First-principles data

- PtSSe3Zr (Pm): r²SCAN+D3(BJ) theoretical density 6.849 g/cm3, average nearest-neighbor distance 2.499 Å, unit cell dimension a 5.957 Å, cell length b 3.703 Å, c lattice constant 6.104 Å, β (conventional cell) 90.88 deg
- BeCdTe4Zn2 (Pm): GGA-PBEsol calculated min. direct gap 1.408 eV
- Cl6MgTlY (P312): HSE elastic constant C13 11.02 GPa, elastic constant C33 15.92 GPa, elastic constant C44 6.15 GPa, VRH Poisson's ratio 0.317, polycrystalline P-wave velocity 2.900 km s⁻¹, polycrystalline transverse sound velocity 1.502 km s⁻¹
- Ag2Li2S4Ti (I-42m): PBEsol+DMFT calculated bandgap 1.50 eV
- CGe3 (P-3m1): LDA E_f 0.60 eV atom⁻¹
- HLiPd2 (Fd-3m): GGA-PBEsol E_f -0.12 eV atom⁻¹
- Ti2SiMoC4 (P3m1): RPA@r²SCAN E_f 0.05 eV atom⁻¹
- AsB4P3 (P-43m): PET-OMat-S (machine-learned potential) polycrystalline P-wave velocity 9.598 km s⁻¹, polycrystalline transverse sound velocity 6.267 km s⁻¹, Debye temperature from elastic constants 886.4 K
- Cs2F6NaTl (Fm-3m): GGA-PBEsol (remark: without LO-TO splitting) highest-frequency Γ mode without LO–TO splitting 448 cm⁻¹
- MgNOSc (Pmma): HSE minimum optical phonon frequency ω_min at the Γ point (imaginary modes negative) 129.5 cm⁻¹
- InNbO4 (Pnc2), -2.4% biaxial strain in the (001) plane: r²SCAN cell volume per atom 11.9 Å³ per atom; vs experiment: unstrained InNbO4 (P2/c): volume = 11.96 Å³/atom (diffraction)
- In5Ni6Sn (R32), +2.25% shear strain between [0001] and [1-100]: r²SCAN+rVV10 average DOS within approximately ±0.4 eV of the Fermi level 0.496 states/eV per atom, strain energy 1.329 meV atom⁻¹, τ_shear 1.130 GPa